rhombohedral Al2 Ga1 O6 Sc1 (R3), Va(Al)⁰ (site 1 of 2), 40-atom cell, μi = μi(pure element) by DFT (PBE) -> formation energy 12.02 eV
orthorhombic Ag1 Cu1 Mg1 (Imma) by LDA (VWN) (remark: doubtful: it includes the strain energy of another functional's geometry) -> alloy formation enthalpy from the Fd-3m parent compounds MgCu2 and MgAg2 23.56 meV atom⁻¹
trigonal ordered Ga0.25Al0.75N (P3m1) by PBE+D3(BJ) -> calculated band gap Eg 3.38 eV; vs observed: Ga0.25Al0.75N (alloy, wurtzite, P63mc): band gap = 5.25 eV (film, 300 K, deep-UV photoluminescence)
stishovite (SiO2) (P4_2/mnm), Va(Si)⁰, supercell of 24 atoms by r2SCAN meta-GGA (remark: doubtful: the moment doesn't fit the electron count, so bands are partly filled on this k-mesh) -> total magnetic moment per cell 3.656 μ_B, maximum atom-resolved spin moment 0.497 μ_B
HgMg4ZnS4Se2 (Cm) by r2SCAN meta-GGA -> E_f -1.25 eV per atom
monoclinic Ge2 O8 Si1 Sn1 (Pm) by DFT (PBE) -> polycrystalline shear wave velocity 4.566 km/s, θD from the mean sound velocity 701.9 K
monoclinic ordered In0.8Al0.2N(110) slab (C2/m), 9.1 Å thick by PET-OMat-S (machine-learned potential) -> E_surf 1.49 J m⁻²
monoclinic Mg1 O4 Sn3 (Cm), two-dimensional structure, 1 ML by HSE06@PBE -> calculated smallest valence-to-conduction band gap at the same k-point 1.093 eV
rhombohedral ordered Ge0.75Si0.25O2 (R-3) by r2SCAN meta-GGA -> lattice constant a 6.508 angstrom, cell length c 8.148 angstrom
monoclinic O14 S2 Si4 Sn3 Zr1 (Pm) by DFT (PBE) -> volume per atom 13.3 Å^3/atom
wurtzite CdS(10-10) slab (P6_3mc), 14.3 Å thick by revTPSS -> CBM depth below vacuum 4.36 eV; vs observed: CdS (P63mc): electron affinity = 4.5 eV (n-type)
TaW7N8 (Pm), Bi substituting for W (site 1 of 7), 1 in 14 by vdW-DF2 (remark: doubtful: it includes the strain energy of another functional's geometry) -> substitution energy -1.01 eV
HfSnSiGeO8 (Cmm2) by DFT (PBEsol) -> mass density 6.972 g/cm3, ⟨dNN⟩ 1.866 angstrom, lattice constant a 6.410 angstrom, lattice constant b 6.519 angstrom, cell length c 5.995 angstrom, average nearest-neighbor distance around Sn (CN = 6) 2.059 angstrom
Si(001) slab, 9.5 Å slab, dangling bonds saturated with H by DFT (PBEsol) -> CBM depth below vacuum 3.87 eV
NiAs (Cmc21) by DFT (PBEsol) -> volume per atom 13.9 Å^3/atom; vs observed: volume = 14.27 Å³/atom (diffraction)
monoclinic N2 Ti1 W1 (Cm), W(Ti)⁰ (site 2 of 2), 24-atom cell, μi = μi(pure element) by PET-MAD-S 1.6 (machine-learned potential) -> formation energy 3.10 eV
orthorhombic Mg1 O6 Ta2 (Pmn2_1), P(O) (site 4 of 4), substituted fraction x = 1/24 by r2SCAN+D3(BJ) -> total magnetic moment per cell 1 μ_B, maximum atom-resolved spin moment 0.365 μ_B
tetragonal Co1 Ga5 Y1 (P4/mmm), Fe(Co), substituted fraction x = 1/4 by DFT (PBE) -> substitution energy 0.40 eV
B1 P1, two-dimensional structure by r2SCAN meta-GGA -> CBM depth below vacuum 4.19 eV
ZnTe (F-43m), (110) surface, 10.9 Å film by HSE06 hybrid DFT -> calculated smallest valence-to-conduction band gap at the same k-point 2.472 eV; vs observed: bulk ZnTe (cubic, F-43m): band gap = 2.26 eV (300 K)
anatase HfO2, Pd(Hf), substituted fraction x = 1/10 by DFT (PBE) -> calculated largest Eg near the Fermi energy 2.295 eV, calculated occupied-unoccupied gap 1.621 eV; vs observed: undoped HfO2 (amorphous): band gap = 5.7 eV (electron energy loss spectroscopy)
FeB-type TiSi (Pnma), Va(Ti)⁰, supercell of 32 atoms by r2SCAN meta-GGA -> mean outward relaxation of the nearest neighbours around the defect -0.078 angstrom, maximum host-atom displacement 0.114 angstrom
rhombohedral As2 Ga2 In3 P3 (R3m) by HSEsol -> calculated band gap Eg 0.82 eV
RbLiF2 (C2/c), (001) surface, 3.9 Å film by DFT (PBE) (remark: doubtful: it includes the strain energy of another functional's geometry) -> E_surf 0.46 J m⁻²